Simulation summary

We ran r2SCAN+U on VO(AsO4) [P4/n] and found that its bulk modulus B0 is 39 GPa.

When Ca9Pd [Cmcm] is calculated with r2SCAN, the bulk modulus B0 is 20 GPa.

We ran r2SCAN+rVV10 on Zn6Ga2Sb4Te5 [P21] and found that its bulk modulus B0 is 50 GPa.

When (NH4)4NbW3O12 [I-4m2] is calculated with r2SCAN, the bulk modulus B0 is 212 GPa.

When TlBiSe2 (R-3m) is measured, the bulk modulus is 35.1 GPa (powder, equation of state under pressure). We ran r2SCAN+rVV10 on TlBiSe2 [P-3m1] and found that its bulk modulus B0 is 42 GPa.

We ran r2SCAN on Mn3B4 [Immm] and found that its bulk modulus B0 is 244 GPa.

We ran r2SCAN+rVV10 on KLaP2Se6 [P21/c] and found that its bulk modulus B0 is 27 GPa.

We ran r2SCAN on Ag7AsSe2S4 [P213] and found that its bulk modulus B0 is 47 GPa.

When Dy6H8S5 [R-3m] is calculated with r2SCAN+rVV10, the bulk modulus B0 is 101 GPa.

We ran r2SCAN on CaMgSn [F-43m] and found that its bulk modulus B0 is 38 GPa.

We ran r2SCAN on CaIrAl4As2 [R-3m] and found that its bulk modulus B0 is 82 GPa.

We ran r2SCAN on NZP-type CaTi4(PO4)6 and found that its bulk modulus B0 is 71 GPa.

When YHfN2 [Pmmn] is calculated with r2SCAN, the bulk modulus B0 is 221 GPa.

We ran r2SCAN on skutterudite-type NiP3 and found that its bulk modulus B0 is 127 GPa.

When TiW2O6 [P42/mnm] is calculated with r2SCAN+U, the bulk modulus B0 is 255 GPa.

Experiment gives SnSe (GeS-type orthorhombic (Phase I), Pnma) a bulk modulus of 39.8 GPa (powder, 300 K, EOS fit to synchrotron XRD P-V data). When rock-salt SnSe [Fm-3m] is calculated with r2SCAN+rVV10, the bulk modulus B0 is 56 GPa.

We ran r2SCAN on LiAl4 [Cmmm] and found that its bulk modulus B0 is 73 GPa.

We ran r2SCAN on Ti4FeSb2 [I4/mcm] and found that its bulk modulus B0 is 93 GPa.

When ZnSbAs [P41212] is calculated with r2SCAN, the bulk modulus B0 is 52 GPa.

We ran r2SCAN on corundum-type Mg4Ta2O9 and found that its bulk modulus B0 is 163 GPa.

When Li3CdZn2In3As3P3 [Pmm2] is calculated with r2SCAN, the bulk modulus B0 is 61 GPa.

When Ba8O7 [Fm-3m] is calculated with LDA, the bulk modulus B0 is 70 GPa.

We ran r2SCAN on ScTiS3 [R-3] and found that its bulk modulus B0 is 65 GPa.

We ran r2SCAN on Cu4B9Se9 [P-1] and found that its bulk modulus B0 is 26 GPa.